DFT results

Within DFT (r2SCAN), monoclinic Mg₂Zn₂OTe₃ (space group Cm, no. 8) is found to have a volume of 25.0 Å³/atom.
monoclinic Ba₂Sr₂AsSbCl₂ (space group P2/m, no. 10) was studied in DFT (r2SCAN), where its volume equals 36.3 Å³/atom.
Within DFT (LDA), rhombohedral BaCuSi₂ (space group R-3m, no. 166) is found to have a volume of 20.4 Å³/atom.
Within MS1, rhombohedral Y₃InS₆ (space group R3, no. 146) is found to have a volume of 24.9 Å³/atom.
Within DFT-PBEsol, monoclinic Mg₂GaSi (space group C2, no. 5) is found to have a volume of 19.0 Å³/atom.
Within DFT (r2SCAN), hexagonal CsRbLa₂O₄ (space group P-6m2, no. 187) is found to have a volume of 20.5 Å³/atom.
Rb2CdZnSb2 (space group P-6m2) was studied in PET-MAD-S 1.6+D3(BJ) (machine-learned potential), where its volume equals 34.3 Å³/atom.
Ba2RuAgC (space group P4/mmm) was studied in DFT-PBEsol, where its volume equals 25.5 Å³/atom.
Within PET-OMAD-S (machine-learned potential), wurtzite gallium antimonide (space group P6₃mc, no. 186) is found to have a volume of 28.5 Å³/atom.
Within hybrid DFT (HSE06), Nb3Ta (space group Fm-3m) is found to have a volume of 17.9 Å³/atom.
Within DFT (r2SCAN), orthorhombic copper germanium sulfide (Cu₂GeS₃) (space group Imm2, no. 44) (-0.75% uniaxial strain along [010]) is found to have a volume of 18.2 Å³/atom.
Within DFT-PBEsol, tetragonal In₃Ga₂Sb₅ (space group I-4m2, no. 119) is found to have a volume of 32.1 Å³/atom.
Within r2SCAN+D3(BJ), tetragonal NOClF₄ (space group I4cm, no. 108) (remark: doubtful) is found to have a volume of 14.0 Å³/atom.
tetragonal TiCo₂Al₂ (space group I4/mmm, no. 139) (at 6 GPa) was studied in EAM (force field), where its volume equals 13.8 Å³/atom.
trigonal SrOsRuO₆ (space group P312, no. 149) was studied in DFT (LDA), where its volume equals 13.1 Å³/atom.
In experiments on Sb2Se3 (Pnma), the volume is 27.09 Å³/atom (diffraction). Within r2SCAN+D3(BJ), antimonselite (antimony selenide) is found to have a volume of 27.7 Å³/atom.
When VSb2 (I4/mcm) is measured, the volume is 20.18 Å³/atom (293 K, diffraction). tetragonal vanadium diantimonide (VSb₂) (space group I4/mcm, no. 140) was studied in r2SCAN+D3(BJ), where its volume equals 19.6 Å³/atom.
cubic Ag₃SbO₄ (space group P-43n, no. 218) (-1% uniaxial strain along [110]) was studied in hybrid DFT (HSE06), where its volume equals 15.8 Å³/atom.
In2Ga2P2SbAs (space group P2) was studied in DFT (r2SCAN), where its volume equals 25.7 Å³/atom.
tetragonal LaRu₂Si₂N (space group I4/mmm, no. 139) (+3% uniaxial strain along [110]) was studied in optB88-vdW, where its volume equals 16.5 Å³/atom.
Within PET-OMat-S (machine-learned potential), hexagonal Ti₄CuInN₂ (space group P-6m2, no. 187) is found to have a volume of 13.6 Å³/atom.
rhombohedral NaZnSH (space group R-3m, no. 166) was studied in DFT-PBEsol, where its volume equals 16.3 Å³/atom.
Within DFT (r2SCAN), cubic MgPtAgIn (space group F-43m, no. 216) is found to have a volume of 17.5 Å³/atom.
orthorhombic LuCu₄Ga (space group Cmmm, no. 65) was studied in r2SCAN+SOC, where its volume equals 14.5 Å³/atom.
Within DFT-PBEsol, GaIn3N4 (space group Pmn21) is found to have a volume of 14.3 Å³/atom.
Within DFT-PBEsol, hexagonal PtPd₅ (space group P-6m2, no. 187) is found to have a volume of 14.7 Å³/atom.
Within r2SCAN+rVV10, rhombohedral CdHg₃ZnS₅ (space group R3m, no. 160) is found to have a volume of 24.2 Å³/atom.
La2PdZnAs2O2 (space group P-4m2) (-0.8% uniaxial strain along [100]) was studied in HSEsol+SOC, where its volume equals 18.1 Å³/atom.
Within DFT-PBEsol, Sr4MgO5 (space group I4/mmm) is found to have a volume of 15.6 Å³/atom.
Within MACE-MPA-0 (machine-learned potential), Mn2CoRu3Sn2 (space group Fmmm) is found to have a volume of 14.9 Å³/atom.
orthorhombic CsIn₃Br₄ (space group Cmmm, no. 65) was studied in DFT (r2SCAN), where its volume equals 39.5 Å³/atom.
tetragonal LuRhAu₂ (space group P4/mmm, no. 123) was studied in SCAN, where its volume equals 17.0 Å³/atom.